ordered AgCl0.5Br0.5 [Imma, #74], biaxially strained by +3.6% in the (001) plane
functional: PBEsol
theoretical band gap: 0.67 eV

rock-salt germanium carbide [Fm-3m, #225]
functional: r2SCAN+D3(BJ)
theoretical band gap: 0.00 eV

ordered BeZnS0.5Te1.5 [Cm, #8], biaxially strained by +3% in the (001) plane
functional: HSE06@PBE
theoretical band gap: 1.95 eV

Sn2ZrTiO6 [Amm2]
functional: HSEsol
remark: doubtful: the step to a band edge, which was taken from another method's bands, may not hold here
theoretical band gap: 2.69 eV

sodium platinum carbide Na2PtC2 [P-3m1, #164]
functional: HSE06@PBE
theoretical band gap: 0.99 eV

indium(III) phosphide [P6_3/mmc, #194]
functional: HSE06+D3(BJ)
theoretical band gap: 0.00 eV
expt.: InP (F-43m): band gap = 1.35 eV (300 K)

InGa3Se3S [P3m1]
functional: GW (G0W0@PBE)
theoretical band gap: 1.52 eV

LiCuB2C2 [P-3m1, #164]
functional: PBE
theoretical band gap: 0.79 eV

GeMoO5 [Pmn2_1, #31], under uniaxial strain of +1.5% in the [010] direction
functional: PBEsol
theoretical band gap: 0.00 eV

rock-salt cesium chloride [Fm-3m, #225], under uniaxial strain of +1% in the [110] direction
functional: GW (G0W0@PBE)
theoretical band gap: 7.54 eV
expt.: unstrained CsCl (CsCl type, Pm-3m): band gap = 8.3 eV (mostly low-temperature values)

gallium aluminum nitride Ga2AlN3 [P3m1, #156], biaxially strained by +2.4% in the (10-10) plane
functional: HSE06@PBE
theoretical band gap: 2.99 eV
expt.: Ga2AlN3 (alloy, P63mc): band gap = 4.09 eV (film, photoluminescence peak)

wurtzite-derived magnesium germanium nitride
functional: BLYP+D3
theoretical band gap: 2.53 eV
expt.: MgGeN2 (Pna21): band gap = 4.28 eV (film, optical transmittance)

ice VIII (water), biaxially strained by -0.5% in the (001) plane
functional: GW (G0W0@PBE)
theoretical band gap: 8.64 eV
expt.: unstrained H2O (ice, P63/mmc): optical gap = 7.4 eV (ultraviolet absorption edge)

thallous bromide [Fm-3m, #225], at the lattice parameters of TlI
functional: HSE06
theoretical band gap: 3.31 eV
expt.: unstrained TlBr (CsCl type, Pm-3m): band gap = 2.68 eV

tetragonal VIr, biaxially strained by -0.75% in the (001) plane
functional: PBEsol
theoretical band gap: 0.00 eV

GeBiSbTe4 [C2/m], -1% biaxial strain in the (010) plane
functional: r2SCAN
theoretical band gap: 0.00 eV
expt.: unstrained GeBiSbTe4 (trigonal, R-3m): band gap = 0.2 eV

TiCo intermetallic [Pm-3m, #221]
functional: LDA+SOC
remark: doubtful
theoretical band gap: 0.00 eV
expt.: band gap = 0 eV (a metal, no gap)

double perovskite Cs2AgInF6 [Fm-3m, #225]
functional: PBE
theoretical band gap: 2.06 eV

Al3B3N4As2 [P3m1, #156]
functional: rVV10
theoretical band gap: 0.00 eV

ordered Cd0.5Hg0.5Se0.25Te0.75 [R3m, #160], biaxially strained by +1.5% in the (0001) plane
functional: B3LYP
theoretical band gap: 0.57 eV

NiSBr, two-dimensional crystal
functional: LDA
theoretical band gap: 0.00 eV

LiMgAs [F-43m], +0.75% uniaxial strain along [001]
functional: HSE06@PBE
theoretical band gap: 1.99 eV

tetragonal lead titanium oxide [P4mm, #99], under uniaxial strain of +0.75% in the [110] direction
functional: GW (G0W0@PBE)
theoretical band gap: 3.79 eV

B1 magnesium telluride
functional: GW (G0W0@PBEsol)
theoretical band gap: 1.18 eV
expt.: MgTe (F-43m): band gap = 3.5 eV (quoted in the Experimental column of Table 1)